PBEsol run on LiNbO3-type manganese titanate (remark: doubtful) finished: mean electron effective mass = 2.39 m_e
PBEsol run on Mg2Zn3O5 in R3m finished: formation energy = -1.96 eV/atom
PBE+D3(BJ) run on bismuth selenochloride (BiSeCl) in Pnma finished: calculated smallest direct gap = 1.731 eV
PBE run on FeNiTe₂ in P3̄m1, -1.2% (112̄0) biaxial strain finished: density of states within about 0.2 eV of the Fermi level = 0.918 states/eV per atom, mean Fermi velocity = 3.083 10⁵ m/s, energy relative to the unstrained cell = 3.052 meV/atom, mean in-plane stress, positive in tension = -2.252 GPa
PW91 run on Na4IrO4 in I4/m, -3.6% uniaxial strain along [110] finished: net magnetic moment = 0.33 μB/atom
PBEsol run on As₄Ca₃In₂ in Pnnm, -3% (010) biaxial strain finished: mean in-plane stress, positive in tension = -3.564 GPa
PBEsol run on VW₂ in Fmmm, -1.6% (001) biaxial strain finished: volume = 14.6 Å³/atom
PBE run on BCo₃Ti₃ in Fd3̄m finished: largest spin moment on one atom = 1.040 μB
rVV10 run on BiGaGe₂Te₅ in P3m1, under an applied pressure of 3 GPa finished: density of states at the Fermi level = 0.227 states/eV per atom
PBE+D3(BJ) run on AsSb₃Se₂Te₄ in Pm (remark: doubtful: the gap is so narrow that the bands may be inverted) finished: hole mass (harmonic mean over directions) = 0.139 m_e
HSE06@PBE run on Al₅BGa₂N₈ in P3m1 finished: calculated smallest direct gap = 4.295 eV
PET-OMat-S (machine-learned potential) run on GeNiPtSi in P2₁ finished: volume = 14.4 Å³/atom
PBEsol run on MoN₂Ti in P4/mmm finished: volume = 9.6 Å³/atom
SevenNet-l3i5 (machine-learned potential) run on lutetium tantalate (LuTaO₄) in Pnc2 finished: bulk modulus = 130 GPa
rVV10 run on 2H-WS2 in P63/mmc finished: mean electron effective mass = 0.56 m_e
PBE run on B2 CuTi, starting from the CsCl-type structure finished: net magnetic moment = 0.47 μB/atom
PBE run on WVSe4, sheet finished: work function = 5.34 eV
PET-OMat-S (machine-learned potential) run on BaSb₂Sr₂ in Cmc2₁ finished: lowest optical phonon at the zone centre (negative if imaginary) = 38.67 cm⁻¹
HSE06 run on Mn2TeSe in P3m1 finished: net magnetic moment = 2.50 μB/atom
PBEsol run on InAuO in P-42m finished: density = 9.230 g/cm³, mean distance to the nearest neighbour = 2.088 Å, lattice constant a = 4.977 Å, lattice constant c = 9.522 Å, mean distance from the Au site to its 2 nearest neighbours = 2.028 Å
GFN1-xTB (tight binding) run on AlGa₃In₂N₆ in P3m1 finished: volume = 14.2 Å³/atom
MACE-MPA-0 (machine-learned potential) run on layered perovskite Li₂O₇SrTa₂ in I4/mmm finished: volume = 12.4 Å³/atom; vs lab value: volume = 11.83 Å³/atom (diffraction)
HSE06 run on Ba₂BiO₆V in Pm finished: calculated band gap = 0.00 eV
r2SCAN run on Ge₃PbSSe₃ in R3m finished: mean electron effective mass = 0.29 m_e